Calculations on Lu2Cu2SrPbS6 in Amm2, no. 38 (at the lattice parameters of Lu2Cu2SrPbSe6) with DFT (PBEsol) yield a calculated direct gap Eg,dir of 1.479 eV.
With DFT (LDA), we obtain for lithium hafnium fluoride (Li2HfF6) in P-31m, no. 162 a calculated direct gap Eg,dir of 7.659 eV.
With rev-vdW-DF2, we obtain for SnAsSe in Pnna, no. 52 a calculated direct gap Eg,dir of 0.992 eV.
Calculations on CO2 in Pbcn (at 4.5 GPa) with r²SCAN+rVV10 yield a calculated direct gap Eg,dir of 7.469 eV.
Calculations on scandium gallium aluminum arsenide (Sc3Ga2Al3As8) in Cmm2, no. 35 with PBEsol0 yield a calculated direct gap Eg,dir of 2.043 eV.
With DFT (r2SCAN), we obtain for Ge2S3H2 in R-3, no. 148 (under 6 GPa) a calculated direct gap Eg,dir of 2.455 eV.
With DD-r²SCANH, we obtain for C6H11NO5 in P1, no. 1 (+1.5% [010] uniaxial strain, lateral dimensions fixed) a calculated direct gap Eg,dir of 9.400 eV.
With HSE06+D3(BJ), we obtain for La2CCl2 in P-3m1, no. 164 a calculated direct gap Eg,dir of 1.168 eV and a hole effective mass (harmonic mean over directions) of 2.093 m_0.
Experiment gives UO3 (P21) a band gap of 2.17 eV (experimental value quoted from Idriss). With LDA+U, we obtain for α-UO3 in P-3m1, no. 164 a calculated direct gap Eg,dir of 2.221 eV.
Calculations on pyrite-type GeN2 in Pa-3, no. 205 (-1% biaxial strain parallel to (001)) with hybrid DFT (HSE06) yield a calculated direct gap Eg,dir of 4.582 eV.
Calculations on AsS in C2/c, no. 15 (under 3 GPa) with HSE06+D3(BJ) yield a calculated direct gap Eg,dir of 2.141 eV.
With DFT (PBEsol), we obtain for InGa3Al2N6 in C222 (-2% biaxial strain in the (001) plane) a calculated direct gap Eg,dir of 1.799 eV.
Calculations on C6H6In2Br2Se4 in P-1, no. 2 (under 1 GPa) with CAM-B3LYP+SOC yield a calculated direct gap Eg,dir of 6.710 eV.
Calculations on Ca3MgTe4O16 in C2, no. 5 with DD-PBE0 yield a calculated direct gap Eg,dir of 4.386 eV.
In experiments on unstrained Ta2O5 (Amm2), the band gap is 4.0 eV (powder, diffuse reflectance). Calculations on B-Ta2O5 in C2/c (+1.5% uniaxial strain along [100]) with CAM-B3LYP yield a calculated direct gap Eg,dir of 7.912 eV.
With DD-RSH-CAM, we obtain for C20H14S2 in P21/c, no. 14 (under 1 GPa) a calculated direct gap Eg,dir of 2.501 eV.
Calculations on lanthanum silver oxide (LaAgO3) in Ama2, no. 40 with hybrid DFT (HSE06) yield a calculated direct gap Eg,dir of 2.749 eV.
In the lab, BaZrO3 (cubic perovskite, Pm-3m) shows a smallest direct gap of 4.86 eV (UV-visible transmittance). Calculations on barium zirconium oxide (BaZrO3) in I4/mcm, no. 140 with optPBE-vdW yield a calculated direct gap Eg,dir of 3.267 eV.
With hybrid DFT (HSE06), we obtain for lutetium aluminum oxide (Lu3AlO6) in Cmc21, no. 36 (+1.2% biaxial strain parallel to (100)) a calculated direct gap Eg,dir of 5.829 eV, a strain energy of 3.494 meV/atom and a mean biaxial stress (tension positive) of 3.898 GPa.
Experiment gives SnO (P4/nmm) a smallest direct gap of 2.5 eV. Calculations on tin oxide (SnO) in Pmn21, no. 31 with rev-vdW-DF2 yield a calculated direct gap Eg,dir of 2.068 eV.
Calculations on C2N4O4S3 in C2/c, no. 15 (under 4.5 GPa) with DFT (LDA) yield a calculated direct gap Eg,dir of 1.406 eV.
With evGW0@r²SCAN, we obtain for Cd2Zn4S5Te in P3, no. 143 (-3% biaxial strain parallel to (0001)) a calculated direct gap Eg,dir of 2.916 eV.
Calculations on KRhSe2 in R-3m (+1% uniaxial strain along [0001]) with mBJ yield a calculated direct gap Eg,dir of 1.729 eV.
Calculations on Cu2HgSiSeTe3 in Cm, no. 8 with DFT (PBEsol) (remark: doubtful: the gap is so narrow that the bands may be crossed or inverted) yield a calculated direct gap Eg,dir of 0.094 eV.
With hybrid DFT (HSE06), we obtain for Sr2BiSbO4BrCl in Pm, no. 6 a calculated direct gap Eg,dir of 4.777 eV.
Calculations on As4Te5 in P21/m with HSE12s yield a calculated direct gap Eg,dir of 1.503 eV.
With HSE06+D3(BJ), we obtain for C4H5N3Te in P-1 a calculated direct gap Eg,dir of 3.834 eV, a hole effective mass (harmonic mean over directions) of 2.425 m_0, a VRH shear modulus G of 4.97 GPa, a VRH-averaged elastic modulus E of 13.18 GPa and a Poisson's ratio (Hill) of 0.325.
Calculations on RbTe in P-62m (at 0.5 GPa) with GLLB-SC yield a calculated direct gap Eg,dir of 1.839 eV.
With DFT (PBEsol), we obtain for ordered Rb0.5K0.5CO in Cmcm, no. 63 (-3% strain applied along the [010] axis) a calculated direct gap Eg,dir of 2.383 eV.
With optB88-vdW, we obtain for C5H3BrN2Se2 in P1, no. 1 (under 4 GPa) a calculated direct gap Eg,dir of 2.167 eV.
Calculations on gold tantalum bromide (AuTaBr6) in R-3, no. 148 with hybrid DFT (HSE06) yield a calculated direct gap Eg,dir of 1.776 eV.
Calculations on C8H16N2O8S2 in P-1, no. 2 (under 4.5 GPa) with rVV10 yield a calculated direct gap Eg,dir of 2.844 eV.